r²SCAN run on antimony (Sb) in P4/mmm finished: V/N = 29 Å3/atom; vs expt.: Sb (R-3m): volume = 29.96 Å³/atom (4 K, diffraction)
Stillinger-Weber (force field) run on WMoS4, ultrathin sheet finished: in-plane ⟨Y2D⟩ = 110.1 N/m
GGA-PBEsol run on Na6SiO in P-6m2 finished: formation energy = -0.2 eV atom⁻¹
MACE-MPA-0 (machine-learned potential) run on TaNbC2 in P3m1 finished: V/N = 13 Å3/atom
rev-vdW-DF2 run on AgAlTe2 in R3m, on the lattice of AgGaTe2 finished: mean NN distance = 2.794 Å, average distance from the Al site to its 6 nearest neighbors = 2.813 Å
LDA run on La2ScAlO6 in C2/m, +3% biaxial strain in the (100) plane finished: computed minimum vertical band gap = 3.799 eV
PBE+U run on Cs2RbNi2F7 in I4/mmm finished: magnetic moment per atom = 0.0 μB/atom
GGA-PBE run on Ir3HgN in Pm-3m finished: density of states N(E) averaged over approximately EF ± 0.2 eV = 0.854 states/eV per atom
rSCAN run on Ga2AsP in Cm finished: CBM effective mass = 0.17 m₀
PBE+D3(BJ) run on MoSSe in P6_3mc, +1.6% biaxial strain in the (0001) plane finished: a-axis lattice constant = 3.262 Å, lattice parameter c = 12.28 Å, mass density = 6.074 g cm⁻³, mean NN distance = 2.455 Å, shortest Se–X distance (X in the first shell) = 2.533 Å, longest Se bond length in the first coordination shell = 2.533 Å
GGA-PBE run on rock-salt indium monotelluride finished: formation energy = -0.3 eV atom⁻¹; vs expt.: InTe (I4/mcm): formation enthalpy = -17.2 kcal/mol (298 K)
rev-vdW-DF2 run on 2H-WS2 in P63/mmc finished: mass density = 7.601 g cm⁻³, mean NN distance = 2.418 Å, a-axis lattice constant = 3.173 Å, lattice parameter c = 12.43 Å, average distance from the S site to its 3 nearest neighbors = 2.418 Å; vs expt.: density = 7.5 g/cm³ (tungstenite, hexagonal, 283 K), a = 3.18 Å (tungstenite)